Simulation summary

Formula	Space group	Case	Method	Result	experiment
Bi2MgMnO6	P21/c	-	r2SCAN+U	formation energy per atom -1.9 eV atom⁻¹	-
NaNi4(CO3)3(OH)3·3H2O	P6_3, #173	-	r2SCAN+U	net magnetic moment μ 0.0 μB per atom	-
Bi2WO6 (BWO)	Aea2, #41	-	r²SCAN	mean atomic volume 14 Å^3/atom	Bi2WO6 (Pca21): volume = 13.53 Å³/atom (296 K, diffraction)
C40 niobium disilicide	P6_222, #180	-	r²SCAN	ρ 5.67 g cm⁻³; decomposition energy (negative if stable) -125 meV per atom; cohesive energy per atom 5.78 eV atom⁻¹; DOS at the Fermi level 0.34 per eV per atom	density = 5.45 g/cm³ (hexagonal)
Na2Pd2Sb	C2/c	(110) surface	r²SCAN	WF 2.7 eV	-
LaYO2(O2)	Cm, #8	-	fully quasi-harmonic phonons in HSE06 (with r2SCAN's k-mesh correction)	αV/3 (300 K, full QHA, HSE06) 10.2 ppm/°C	-
columbite-type stannic oxide	-	-	HSE	calculated E_gap 3.1 eV	SnO2 (Pbcn): band gap = 3.74 eV (film, optical transmission)
Tl2CdGeTe4	I-42m, #121	(321) facet	r²SCAN	E_surf 0.2 J m-2	-
Ru2B3	P63/mmc	(20-21) surface	r²SCAN	E_surf 2.8 J m-2	-
Mn5GeB2	I4/mcm, #140	-	r²SCAN	mean atomic volume 11 Å^3/atom	-
silver zinc aluminum telluride AgZn2AlTe4	I-42m, #121	temperature: 300, mass of: Ag, mass: 63.5	Boltzmann equation in r2SCAN+rVV10, with Ag's mass set to 63.5	off-diagonal share of the phonon thermal conductivity at 300 K from r2SCAN Boltzmann transport with one atomic species assigned a different mass 1.55 %; relative weight of four-phonon processes in the scattering of heat-conducting phonons at 300 K after changing the mass of one atomic species (r2SCAN Boltzmann transport) 23.6 %; κ-weighted median phonon MFP at 300 K with mass substitution on one element (Boltzmann transport, r2SCAN meta-GGA) 154.3 nm; r2SCAN phonon thermal conductivity in the a direction at 300 K from Boltzmann transport theory with one element's mass artificially altered 6.08 W m⁻¹ K⁻¹; κL along b at 300 K (r2SCAN, phonon BTE, modified mass for one element) 6.08 W m⁻¹ K⁻¹; κph ∥ c (300 K, phonon BTE, DFT-r2SCAN, modified mass for one element) 5.69 W m⁻¹ K⁻¹	-
Bi2O2S (bismuth oxysulphide)	Pnnm, #58	-	HSE	calculated Eg^dir 1.94 eV	-
Zn5SeS4	I-4m2, #119	-	r²SCAN	ρ 4.40 g cm⁻³; decomposition energy (negative if stable) 6 meV per atom; cohesive energy per atom 3.12 eV atom⁻¹	-
titanium tantalum carbide Ti3TaC4	Pm-3m, #221	-	r²SCAN	ρ 7.44 g cm⁻³; decomposition energy (negative if stable) 0 meV per atom; cohesive energy per atom 7.51 eV atom⁻¹; DOS at the Fermi level 0.21 per eV per atom	-
indium gallium telluride InGaTe	P3m1, #156	-	r2SCAN+rVV10, harmonic	ω_min at cell-doubling q-points (r2SCAN, negative if imaginary) 30 cm^-1; r2SCAN wavenumber of the highest optical mode at Γ excluding the non-analytical term 137 cm^-1; r2SCAN-calculated lowest optical vibrational frequency at Γ (minus sign for imaginary modes) 70 cm^-1; r²SCAN mean phonon frequency 85 cm^-1; zero-point energy EZP from r2SCAN phonons 15.9 meV per atom; r2SCAN first phonon gap ω_top/ω_bottom (no gap = 1) 1	-
intermetallic AcCdIn	C2/m, #12	-	r²SCAN	ρ 8.36 g cm⁻³; decomposition energy (negative if stable) 9 meV per atom; cohesive energy per atom 2.88 eV atom⁻¹; DOS at the Fermi level 0.51 per eV per atom	-
KGdThTe6	Amm2	-	HSE	calculated Eg^dir 0.42 eV	-
Al2CTe	I-42d, #122	-	r²SCAN	ρ 4.31 g cm⁻³; decomposition energy (negative if stable) 103 meV per atom; cohesive energy per atom 4.53 eV atom⁻¹	-
LuBi3O6	R-3	-	G0W0 from r2SCAN, with spin-orbit coupling where it matters, averaged at 300 K, over all directions	⟨mh*⟩ (G₀W₀) 5.61 mₑ	-
YInS3	Pnma	-	HSE	calculated Eg^dir 2.65 eV; calculated SOC-corrected band gap 2.64 eV; ρ 4.52 g cm⁻³; decomposition energy (negative if stable) 68 meV per atom	-
WS2 (tungsten disulphide)	P6_3/mmc, #194	-	a model fitted to full electron-phonon transport (PBEsol, on bands fitted to HSE06's, with spin-orbit coupling)	highest direction-averaged electron power factor (PF), modelled by a fit to full matrix elements 53 μW/(cm K²)	-
thallium cobalt fluoride TlCoF5	C2/c, #15	-	r²SCAN	ρ 5.92 g cm⁻³; decomposition energy (negative if stable) 24 meV per atom; cohesive energy per atom 3.69 eV atom⁻¹	-
LuSbO4	P2_1/c, #14	-	r²SCAN	ρ 8.22 g cm⁻³; decomposition energy (negative if stable) -65 meV per atom; cohesive energy per atom 5.64 eV atom⁻¹	-
Ag2BeGeS4	I-4, #82	-	PBEsol, with HSE06's band energies	p-type weighted mobility μp(md*/m0)^(3/2) 49 cm²/Vs; basal-plane hole mobility (tetragonal, trigonal or hexagonal crystal) 15 cm²/Vs	-
neodymium tantalum oxide Nd6TaO12	P-1, #2	-	r²SCAN	ρ 7.12 g cm⁻³; decomposition energy (negative if stable) 31 meV per atom	-
monoclinic zirconium(IV) molybdate	C2/c, #15	-	r2SCAN, averaged at 300 K, over all directions	average hole effective mass 3.54 mₑ	-
calcium vanadium oxide CaV3O5	Cmcm, #63	-	r²SCAN	ρ 4.83 g cm⁻³; decomposition energy (negative if stable) 5 meV per atom; cohesive energy per atom 6.10 eV atom⁻¹	-
intermetallic AcHgIn	C2/m, #12	-	the Boltzmann equation for a metal (on r2SCAN's electron-phonon coupling, with PBEsol's spin-orbit correction)	conduction-electron mean free path at 300 K calculated with r2SCAN plus any correction for spin-orbit interaction 5.0 nm; r2SCAN electron-phonon resistivity at 300 K, SOC-corrected where applicable 71.32 μΩ cm; ρ(300 K) for 8 nm × 8 nm wire (r2SCAN, SOC-corrected where applicable) 90.9 μΩ cm; electron momentum relaxation time at 300 K (Drude model) 8.2 fs; r2SCAN electrical resistivity anisotropy ratio (max/min, including any SOC correction) 2.07; ρph(300 K) along the best-conducting direction (r2SCAN, SOC-corrected where applicable) 56.87 μΩ cm	-
calcium neodymium tantalum oxide Ca2NdTaO6	Pc, #7	-	r²SCAN	modulus of rigidity 70 GPa; Young's modulus 180 GPa	-
lithium erbium copper bromide Li2ErCuBr6	C2, #5	-	r2SCAN+rVV10	mean atomic volume 25 Å^3/atom	-
TaMo7	Immm	(112) surface	r²SCAN	WF 4.3 eV	-
akimotoite (MgSiO3)	R-3	-	r²SCAN	mean atomic volume 9 Å^3/atom	volume = 8.75 Å³/atom (diffraction)